DFT-PBEsol run on wurtzite-stannite Cu2MgSiS4, Ge(Mg) defect, 1-in-4 replacement finished: calculated widest gap near the Fermi level = 1.698 eV, calculated gap between filled and empty levels = 1.698 eV [experiment: undoped Cu2MgSiS4 (Pmn21): optical gap = 3.2 eV (at an unstated temperature, by diffuse reflectance)]
DFT-PBEsol run on CoTaGe [F-43m], Ru(Co) defect, 1-in-8 replacement finished: calculated widest gap near the Fermi level = 0.879 eV, calculated gap between filled and empty levels = 0.000 eV
LC-ωPBE run on Mg3Zn5S5Se3 [P3m1] finished: calculated widest gap near the Fermi level = 7.327 eV, calculated gap between filled and empty levels = 7.327 eV
GW (G0W0 from r2SCAN) run on YScO3 [Imma] finished: calculated widest gap near the Fermi level = 5.583 eV, calculated gap between filled and empty levels = 5.583 eV [experiment: YScO3 (phase not stated): band gap = 5.8 eV (film, co-sputtered on Ge)]
DFT-HSE06 run on PbIn15O24 [R-3] finished: calculated widest gap near the Fermi level = 1.842 eV, calculated gap between filled and empty levels = 0.000 eV
PBEsol+D3(BJ) run on Al2Ga4PAs5 [P1] finished: calculated widest gap near the Fermi level = 1.043 eV, calculated gap between filled and empty levels = 1.043 eV
rVV10 run on ordered GeS0.5Se1.5 [Cm], Te(Se) defect (site 3 of 3), 8.33% Te-doped finished: calculated widest gap near the Fermi level = 0.471 eV, calculated gap between filled and empty levels = 0.471 eV
DFT (LDA) run on AuRbS2O8 [P-1], neutral V(O) defect (site 2 of 4), 36 atoms/cell (remark: doubtful) finished: calculated widest gap near the Fermi level = 2.552 eV
DD-r2SCANH run on AlSr2BaO4F [I4/mcm], Y(Sr) defect, 1-in-8 replacement finished: calculated widest gap near the Fermi level = 5.170 eV, calculated gap between filled and empty levels = 2.400 eV, net spin moment of the cell = 1 μB, largest spin moment on one atom = 0.572 μB
DFT-PBEsol run on rhombohedral BiAlO3 [R3c], Pt substituting for Al, 1 in 8 finished: calculated widest gap near the Fermi level = 1.978 eV, calculated gap between filled and empty levels = 0.000 eV
DFT-PBEsol run on Ga7P2As5 [Cm], neutral V(Ga) defect (site 5 of 7), 28 atoms/cell finished: calculated widest gap near the Fermi level = 0.594 eV, calculated gap between filled and empty levels = 0.000 eV
HLE16 run on ordered Mg0.4Zn0.6S0.6Te0.4 [R3m], neutral Zn(Te) defect (next to 4 Zn), 30 atoms/cell finished: calculated widest gap near the Fermi level = 0.927 eV, calculated gap between filled and empty levels = 0.927 eV